With r²SCAN, we obtain for YTaAg3Ga3 (space group P-4m2) (+1% biaxial strain in the (110) plane) (remark: doubtful) an electronic DOS in a window of about ±0.2 eV centered on the Fermi energy of 0.463 states/eV per atom. Calculations on LaBiFe2O6 (space group R3) (-1% biaxial strain in the (0001) plane) with PBE yield a lattice constant a of 5.562 angstrom, a unit cell dimension c of 13.91 angstrom, a ρ of 7.427 g cm⁻³, a mean nearest-neighbor separation of 2.040 angstrom, a shortest center-to-vertex distance in the Fe coordination polyhedron of 1.933 angstrom and a d_max from Fe to its first coordination shell of 2.144 angstrom. With rSCAN, we obtain for C40 niobium disilicide (-3.6% biaxial strain in the (0001) plane) an electronic DOS in a window of about ±0.2 eV centered on the Fermi energy of 0.418 states/eV per atom. With PBE+D3, we obtain for GaAlO3 (space group R-3c) a reciprocal of the direction-averaged inverse hole effective mass of 0.774 m_e. Calculations on LiLaSnP2 (space group Pmmm) with SevenNet-0 (machine-learned potential) yield a formation energy from the elements of -0.7 eV/atom. With LDA, we obtain for TiWO5 (space group I4mm) a cell volume per atom of 17 A^3/atom. Calculations on Ti3Nb2C2N3 (space group Imm2) (-0.75% biaxial strain in the (001) plane) with LDA yield a theoretical VBM–CBM gap of 0.0 eV. With PBE, we obtain for SrPbF4 (space group R-3m) a second-order elastic constant C13 of 50.47 GPa, a second-order elastic constant C33 of 96.40 GPa, a second-order elastic constant C44 of 28.33 GPa, a Poisson's ratio (Voigt–Reuss–Hill average) of 0.325, a speed of sound (longitudinal, polycrystalline) of 4.120 km s⁻¹ and a polycrystalline transverse sound velocity of 2.097 km s⁻¹. With HSE06@PBE, we obtain for willemite-II trisilicon tetranitride (-1.5% biaxial strain in the (111) plane, other dimensions held) a theoretical VBM–CBM gap of 5.5 eV. When unstrained Si3N4 (amorphous) is measured, the band gap is 5.0 eV (stoichiometric). Calculations on Ru4GeSi3 (space group R3) (-2% biaxial strain in the (0001) plane) with PET-OMAD-S (machine-learned potential) (remark: without LO-TO splitting) yield a highest optical phonon frequency at Γ of 445 cm^-1. Calculations on SnBi2Sb2Te7 (space group P3m1) with rev-vdW-DF2 yield a ρ of 6.933 g cm⁻³, a mean nearest-neighbor separation of 3.098 angstrom, a lattice constant a of 4.394 angstrom, a unit cell dimension c of 23.97 angstrom and a ⟨d_NN⟩ (Sn site, 6-fold coordination) of 3.161 angstrom. With PBEsol, we obtain for Pd3PtAl3Ge (space group R3) a cell volume per atom of 14 A^3/atom. With r²SCAN, we obtain for NaLi2Sb (space group Fm-3m) (remark: without LO-TO splitting) a highest optical phonon frequency at Γ of 301 cm^-1. Calculations on ordered Zr0.5Ti0.5Si2 (space group F222) with PBEsol yield a formation energy from the elements of -0.6 eV/atom. With PBEsol, we obtain for lanthanum lutetium oxide (space group P3m1) (at 4 GPa) a theoretical min. direct gap of 4.282 eV. When LaLuO3 (Pnma) is measured, the optical gap is 5.6 eV (at an unstated temperature, on a single crystal). With r²SCAN, we obtain for VRu2NiSi4 (space group Pm) a theoretical VBM–CBM gap of 0.0 eV. Calculations on CrCoBr4 (space group Cmmm) (at 6 GPa) with PBEsol yield a d_max from Co to its first coordination shell of 2.448 angstrom and a volume change of -9.421 %. With PW91, we obtain for Pd2PtCo3O6 (space group C2/m) (at 10 GPa) a cell volume per atom of 10 A^3/atom. Calculations on alpha-NiS (space group P63/mmc) (+2.4% biaxial strain in the (0001) plane) with PET-OMat-S (machine-learned potential) yield a total energy per atom referenced to zero strain of 8.643 meV/atom and an average in-plane stress (σ_xx + σ_yy)/2 (tensile > 0) of 4.251 GPa. With r²SCAN, we obtain for niobium monophosphide (space group I4_1md) a cell volume per atom of 16 A^3/atom. With PET-OMat-S (machine-learned potential), we obtain for La2Ir2I (space group P6_3/mmc) a Voigt–Reuss–Hill shear modulus of 22.67 GPa, a VRH Young's modulus of 60.07 GPa, a second-order elastic constant C11 of 129.5 GPa, a second-order elastic constant C12 of 86.11 GPa, a second-order elastic constant C13 of 17.43 GPa and a second-order elastic constant C33 of 70.42 GPa. Calculations on Fe2Pt2PdNi (space group Cm) (+3.6% uniaxial strain along [100]) with PBEsol yield a net magnetization of 1.2 Bohr magnetons per atom. With SevenNet-0 (machine-learned potential), we obtain for CsCl-type LaZn (space group Pm-3m) a speed of sound (longitudinal, polycrystalline) of 3.270 km s⁻¹, a polycrystalline transverse sound velocity of 1.454 km s⁻¹ and an elastic-constant Debye temperature T_D of 163.8 K. Calculations on Mn2AuIn (space group P4/mmm) (+2% biaxial strain in the (110) plane) with PBE yield a relative change in the (110) interplanar spacing of -1.123 %.